{"formula": "Pb2Al", "sg": "I4/mmm, No. 139", "xc": "PET-OMat-S (machine-learned potential)", "energy of formation [eV/atom]": 0.16}
{"formula": "TiVSi4", "sg": "Amm2, No. 38", "xc": "PBEsol", "energy of formation [eV/atom]": -0.52}
{"formula": "La2FeAlO6", "sg": "P4/mmm", "xc": "PBEsol", "remark": "doubtful: it includes the strain energy of another functional's geometry", "energy of formation [eV/atom]": -2.88}
{"formula": "Tl2InSbS4", "sg": "P-42c, No. 112", "xc": "PW91", "remark": "doubtful: it includes the strain energy of another functional's geometry", "energy of formation [eV/atom]": -0.24}
{"formula": "L11 CoPt", "sg": "R-3m, No. 166", "xc": "PET-OMat-S (machine-learned potential)", "energy of formation [eV/atom]": -0.04, "measured": "CoPt (P4/mmm): formation enthalpy = -25 kJ/mol (thermochemical compilation)"}
{"formula": "LiAu3", "sg": "I4/mmm, No. 139", "xc": "SevenNet-l3i5 (machine-learned potential)", "energy of formation [eV/atom]": -0.36}
{"formula": "Nb2Se8I", "sg": "I422, No. 97", "xc": "PET-OMat-S (machine-learned potential)", "energy of formation [eV/atom]": -0.56}
{"formula": "NiFe", "sg": "R-3m, No. 166", "xc": "PBEsol", "remark": "doubtful: it includes the strain energy of another functional's geometry", "energy of formation [eV/atom]": 0.02}
{"formula": "Ba3Al2Pb2", "sg": "Immm, No. 71", "xc": "r2SCAN", "energy of formation [eV/atom]": -0.59}
{"formula": "AlBP2", "sg": "P-4m2, No. 115", "xc": "r2SCAN", "energy of formation [eV/atom]": -0.34}
{"formula": "ordered Cd0.75Zn0.25Se0.5Te0.5", "sg": "P3m1, No. 156", "xc": "PBE", "energy of formation [eV/atom]": -0.53}
{"formula": "lutetium orthotantalate", "sg": "P21, No. 4", "xc": "PW91", "energy of formation [eV/atom]": -3.37}
{"formula": "TaCd3", "sg": "Pm-3m", "xc": "SevenNet-0 (machine-learned potential)", "energy of formation [eV/atom]": 0.29}
{"formula": "TlInP2", "sg": "R3m, No. 160", "xc": "PBE+D4", "energy of formation [eV/atom]": -0.01}
{"formula": "ordered NiGe0.5Si0.5", "sg": "P21, No. 4", "xc": "PBE", "energy of formation [eV/atom]": -0.26}
{"formula": "Ga4AlPAs4", "sg": "I-4m2", "xc": "PBE+D3", "energy of formation [eV/atom]": -0.41}